Computed values

HSEsol run on pyrite-type PtP2 in Pa-3 finished: net magnetization = 0.00 μB per atom
r²SCAN+rVV10 run on PbCN2 (lead cyanamide) in No. 146 (remark: the crystal is unstable) finished: exothermicity of the O2 uptake reaction = 5.39 eV per molecule
r2SCAN run on Sn6BaCs2 in No. 164 finished: ρ_calc = 5.14 g/cm³, cohesive energy (E_coh) = 2.95 eV atom⁻¹, Fermi-level density of states = 0.52 per eV per atom
r2SCAN run on AuAgEu2Sb2 in No. 187 finished: ρ_calc = 8.73 g/cm³, energy relative to the most stable decomposition products = 2 meV atom⁻¹, cohesive energy (E_coh) = 3.55 eV atom⁻¹, Fermi-level density of states = 0.11 per eV per atom
PBE run on Fe2MnTa3 in No. 164 finished: average volume per atom = 14.4 A^3/atom
r²SCAN+rVV10 run on NbSeBr3 in C2/c finished: E_form = -0.98 eV atom⁻¹
r2SCAN run on InTl2Br3 in No. 63 finished: r2SCAN-calculated ε_inf = 5.92
r2SCAN run on Zn2GdCaGe2 in No. 164 finished: ρ_calc = 6.17 g/cm³, cohesive energy (E_coh) = 3.46 eV atom⁻¹, Fermi-level density of states = 0.289 per eV per atom
r2SCAN run on Cu3P (copper(I) phosphide) in No. 164 finished: average volume per atom = 12.4 A^3/atom; vs expt.: volume 13.03 Å³/atom (diffraction)
r²SCAN+U run on Mg3Cr2Si3O12 in Ia-3d finished: average volume per atom = 9.8 A^3/atom; vs expt.: volume 9.86 Å³/atom (diffraction)
HSE06 run on Dy2Ba3O6 in No. 167 (remark: 4f levels left out) finished: theoretical minimum direct band gap = 4.95 eV
r2SCAN run on Rb2TlPdCl5 in Cmmm finished: ρ_calc = 3.98 g/cm³, energy relative to the most stable decomposition products = 28 meV atom⁻¹, cohesive energy (E_coh) = 3.08 eV atom⁻¹
PBE run on Cs2UO4 (cesium uranate) in No. 139 finished: theoretical bandgap = 1.83 eV
r²SCAN+U+rVV10 run on MnBiF8 in No. 44 finished: average volume per atom = 13.5 A^3/atom
r²SCAN+D4 run on Hg3ZnBr4 in C2/m finished: theoretical bandgap = 1.64 eV
PBE run on Ag4GeTe3 in No. 166 finished: net magnetization = 0.00 μB per atom